Calculated properties

1. SiS3 in Pmma: r²SCAN+rVV10 magnetic moment per atom 0.00 μB/atom
2. Sc<sub>3</sub>Co<sub>4</sub>Pd<sub>2</sub>In<sub>3</sub> in #139: DFT-r2SCAN formation energy -0.46 eV per atom
3. Fr<sub>3</sub>SbTe<sub>4</sub> in #217: r²SCAN+rVV10 magnetic moment per atom 0.00 μB/atom
4. Ti<sub>15</sub>CrC<sub>13</sub> in #160: DFT-PBEsol shear modulus 143 GPa, elastic modulus 349 GPa
5. Ca<sub>4</sub>VO<sub>5</sub> in #166: DFT-r2SCAN density ρ 3.78 g/cm3, energy relative to competing phases 27 meV atom⁻¹, crystal binding energy relative to isolated atoms 5.73 eV per atom
6. tantala in #165: r²SCAN+rVV10 average volume per atom 12.7 Å3/atom; vs observed: Ta2O5 (Pmmm): volume 12.73 Å³/atom (diffraction)
7. Cu<sub>2</sub>FeGa<sub>3</sub>O<sub>7</sub> in #160: r²SCAN+U+rVV10 shear modulus 56 GPa, elastic modulus 153 GPa
8. Ta2O3 in P4/m: DFT-HSE06 calculated bandgap 0.00 eV
9. Tl<sub>2</sub>Hg<sub>3</sub>Te<sub>4</sub> in #15: DFT-PBEsol average volume per atom 31.2 Å3/atom; vs observed: volume 31.42 Å³/atom (293 K, diffraction)
10. ReSi<sub>18</sub>N<sub>30</sub>H<sub>11</sub> in #1: DFT-r2SCAN energy relative to competing phases 76 meV atom⁻¹, crystal binding energy relative to isolated atoms 5.27 eV per atom
11. Nb<sub>2</sub>PdSn<sub>2</sub> in #57: DFT-r2SCAN formation energy -0.28 eV per atom
12. Sr2Ca3O5 in Immm: DFT-r2SCAN density ρ 4.12 g/cm3, energy relative to competing phases 28 meV atom⁻¹, crystal binding energy relative to isolated atoms 5.50 eV per atom